Calculations on Pb4Sn2Se5Te (space group P3m1) (at 6 GPa) with optB88-vdW (remark: doubtful: the gap is so narrow that the bands may be crossed or inverted) yield a calculated band gap of 0.08 eV.
With MACE-MPA-0 (machine-learned potential), we obtain for ZrMoSi2C4 (space group P3m1) (remark: doubtful: it relaxed to a cell whose proportions differ from the given one's by over 8%) a shear modulus (Hill average) of 64.77 GPa, a Young's modulus (Hill average) of 173.1 GPa, an elastic constant C11 of 268.5 GPa, an elastic constant C12 of 124.1 GPa, an elastic constant C13 of 123.3 GPa and an elastic constant C33 of 313.8 GPa.
With DFT-PBEsol, we obtain for Pu2SOF2 (space group P-4m2) (P-4m2 order with 100% unlike pairs) (remark: doubtful) a density of states within about 0.4 eV of the Fermi level of 1.775 states/eV per atom and a spin polarisation near the Fermi level of 100 %.
With DFT-r2SCAN, we obtain for HfRuGe (space group P-62m) a density of states within about 0.2 eV of the Fermi level of 0.374 states/eV per atom.
Calculations on Zr2WRu3Si3 (space group Amm2) with DFT-r2SCAN yield a lattice constant a of 3.734 Å, a lattice constant b of 10.97 Å, a lattice constant c of 6.670 Å, a density of 9.159 g/cm³ and a mean distance to the nearest neighbour of 2.528 Å.
Calculations on Na2TeF6 (space group P-31m) (P-31m order with 33% unlike pairs) with DFT-r2SCAN yield a formation energy of -2.19 eV per atom.
Calculations on Ba3ZnSe4 (space group R-3c) with LDA (VWN) yield a calculated smallest direct gap of 1.811 eV.
With HSE06+D3(BJ), we obtain for ZrPtS3Se (space group Cm) (on the lattice of ZrSnS3Se) a calculated smallest direct gap of 1.348 eV.
Calculations on CaPdGa (space group P21/c) (+3% biaxial strain in the (100) plane) with rev-vdW-DF2 yield a density of states within about 0.4 eV of the Fermi level of 0.421 states/eV per atom.
With DFT (LDA), we obtain for manganese monogermanide (space group P6/mmm) a calculated band gap of 0.00 eV. Measurements on MnGe (P213) find a band gap of 0 eV (a metal, no gap).
With DFT-HSE06, we obtain for Ba3SiI2 (space group Immm) (remark: doubtful) a calculated smallest direct gap of 0.281 eV.
With rigid-ion Morse (force field), we obtain for MgGeO3 (space group R32) (remark: without LO-TO splitting) a highest zone-center phonon frequency of 847 cm⁻¹. Experiment gives MgGeO3 (R-3) a highest zone-centre phonon of 719 cm⁻¹ (powder, 293 K, Raman spectroscopy).
With OFR2, we obtain for aluminum (space group Im-3m) a density of states within about 0.2 eV of the Fermi level of 0.411 states/eV per atom and a mean Fermi velocity of 15.97 10⁵ m/s.
Calculations on ordered InP0.25Sb0.75 (space group R3m) with DFT-PBEsol yield a formation energy of -0.07 eV per atom.
With PBE0, we obtain for Na2AlBSe4 (space group I-4) a calculated band gap of 4.35 eV.
Calculations on NbVI6 (space group P-31m) (+0.75% uniaxial strain along [11-20]) with PBEsol+DMFT yield a largest lasting moment of a d shell in the paramagnet of 2.852 μB and a largest instantaneous moment of a d shell of 3.049 μB.